Calculations on Mo2S3 (space group P21/m, monoclinic) (under biaxial strain of +1.5% in the (001) plane) with r²SCAN (remark: doubtful: the average over energy may be far from the value at the Fermi level itself, and can even change the other way) yield a DOS within ~0.2 eV of EF of 0.411 states/eV per atom. With AM05, we obtain for galena (PbS) (under biaxial strain of +1% in the (110) plane, other dimensions fixed) a minimum optical phonon frequency ω_min at the Γ point (imaginary modes negative) of 53.14 cm-1. Calculations on Ce2O2Cl5 (space group Cmmm, orthorhombic) with r²SCAN (remark: without LO-TO splitting) yield a top zone-centre optical mode of 337 cm-1. Calculations on Pd4Mg3Al (space group P4/mmm) (P4/mmm order with 50% unlike pairs) with GGA-PBEsol yield a DOS within ~0.4 eV of EF of 0.363 states/eV per atom and an energy per atom referenced to the Im-3m atomic arrangement of -4.988 meV atom⁻¹. Calculations on MoLaO4 (space group I41/a, tetragonal) with r²SCAN (remark: doubtful) yield an orientationally averaged effective hole mass (harmonic average) of 2.505 mₑ. With DFT-LDA, we obtain for Ti7Te (space group Fm-3m, cubic) a calculated energy gap of 0.00 eV. Calculations on C6H16ClN (space group P31c, trigonal) (pressurized to 1 GPa) with rVV10 yield a minimum optical phonon frequency ω_min at the Γ point (imaginary modes negative) of 55.12 cm-1. Calculations on SnGa2Si3O11 (space group P1, triclinic) (keeping the Al2SnSi3O11 lattice) with r2SCAN+D3(BJ) yield an average distance from each atom to its closest neighbor of 1.681 angstrom and a ⟨dNN⟩ (Ga site, 5-fold coordination) of 1.920 angstrom. Calculations on PbV12As3 (space group Fm-3, cubic) with vdW-DF3-opt2 yield a DOS within ~0.4 eV of EF of 0.901 states/eV per atom. With MGGAC, we obtain for BiTlCuCs (space group R3m, rhombohedral) a DOS within ~0.2 eV of EF of 0.156 states/eV per atom and an average Fermi velocity of 3.580 10⁵ m/s. With LAK, we obtain for SnIrHf (space group P-62m, hexagonal) (remark: doubtful: it includes the strain energy of another functional's geometry) a formation energy from the elements of -0.73 eV/atom. With PET-MAD-S 1.6 (machine-learned potential), we obtain for Zr6N6TeS2 (space group P-31m, trigonal) a C44 of 84.61 GPa, a Voigt-Reuss-Hill Poisson ratio ν_VRH of 0.285, a polycrystalline P-wave velocity of 6.406 km s⁻¹, a polycrystalline shear wave velocity of 3.513 km s⁻¹ and an elastic-constant Debye temperature TD of 468.9 K. With MACE-MPA-0 (machine-learned potential), we obtain for OsTa3 (space group Pm-3n, cubic) (uniaxial strain ε = +1.5% along [110]) an E_strained − E_unstrained of 2.418 meV atom⁻¹ and a uniaxial tensile stress (negative in compression) of 3.031 GPa. With r²SCAN, we obtain for VCa2O4 (space group I-42d, tetragonal) (alternating spin-up and spin-down (001) planes) an optical absorption threshold at 10 per micron of 4.281 eV, a reflectance R at λ = 589 nm of 11.13 %, a refractive index at a wavelength of 589 nm of 1.997, an imaginary refractive index (589 nm) of 0.080, a refractive index at a wavelength of 193 nm of 2.028 and an imaginary refractive index (193 nm) of 0.957. Calculations on HgCa2O2I2 (space group C2/m, monoclinic) with GGA-PBEsol yield a V/N of 23.3 Å3/atom. Experimentally, unstrained Bi2Se2Te (alloy, R-3m) has a band gap of 0.25 eV (ARPES at 10-80 K). With evGW0@r2SCAN, we obtain for Bi2Se2Te (space group R3m) (+3% biaxial strain in the (0001) plane, other dimensions held) a calculated smallest direct gap of 0.782 eV. With r²SCAN, we obtain for FeAl (space group Pm-3m) a net spin moment of 0.39 μB per atom. With HSE, we obtain for Sn4Cu2La3 (space group C2/m, monoclinic) (under biaxial strain of +2% in the (100) plane, other dimensions fixed) a DOS within ~0.2 eV of EF of 0.316 states/eV per atom, an E_strained − E_unstrained of 11.64 meV atom⁻¹ and a mean in-plane stress σ∥ (positive = tensile) of 3.313 GPa. Calculations on Hf3NbN (space group Pm-3m) with HSE yield a DOS within ~0.2 eV of EF of 0.396 states/eV per atom. Calculations on Ni2UB2C (space group I4/mmm, tetragonal) with GGA-PBEsol yield a DOS within ~0.4 eV of EF of 0.996 states/eV per atom and a highest spin moment of any atom of 0.982 μB. With BEEF-vdW, we obtain for Pd7Mn3 (space group C2/m, monoclinic) (alternating spin-up and spin-down (010) planes) (remark: doubtful: it includes the strain energy of another functional's geometry) an energy relative to the FM-initialized state of -47.94 meV per Mn atom. Calculations on FeCo4 (space group R-3m, rhombohedral) with EAM (force field) yield a C44 of 45.55 GPa, a Voigt-Reuss-Hill Poisson ratio ν_VRH of 0.356, a polycrystalline P-wave velocity of 5.214 km s⁻¹, a polycrystalline shear wave velocity of 2.468 km s⁻¹ and an elastic-constant Debye temperature TD of 369.4 K. With HSE, we obtain for Pb7S5Se2 (space group C2/m, monoclinic) (under biaxial strain of +1.5% in the (001) plane) a calculated energy gap of 0.73 eV. In experiments on unstrained Mn3Si (Fm-3m), the band gap is 0 eV (a metal, no gap). Calculations on Mn3Si (space group Pm-3n) (on the lattice of Mo3Si) with HISS yield a calculated energy gap of 0.00 eV. Calculations on NaNCO (space group R3m, rhombohedral) (under biaxial strain of +2.4% in the (0001) plane) with HSE yield a calculated energy gap of 5.82 eV. Calculations on CGe13Si2 (space group P3m1, trigonal) (under biaxial strain of +2% in the (0001) plane) with PET-MAD-S 1.6 (machine-learned potential) yield an E_strained − E_unstrained of 8.497 meV atom⁻¹ and a mean in-plane stress σ∥ (positive = tensile) of 3.086 GPa. Calculations on Cr2ZrS4 (space group C2/m) (spins alternating (010) planes) with r²SCAN yield a mass density of 4.167 g/cc and an average distance from each atom to its closest neighbor of 2.439 angstrom. With GGA-PBEsol, we obtain for Al6Si5 (space group R-3c) (on the lattice of Al6Ge5) a bulk modulus K of 65 GPa. Calculations on Zn3FeLu4 (space group P4/mmm, tetragonal) (keeping the Sc4FeZn3 lattice) with r²SCAN yield a bulk modulus K of 126 GPa. Calculations on HfNa2Cs2S4 (space group C222, orthorhombic) with GGA-PBEsol yield a calculated smallest direct gap of 3.155 eV. With r²SCAN, we obtain for Hf3PdCoAgAl3 (space group P-6) (on the lattice of Hf3PdCoCuAl3) a DOS within ~0.2 eV of EF of 0.356 states/eV per atom. Calculations on PbZnOTe (space group P63mc) with r²SCAN yield a V/N of 23.3 Å3/atom.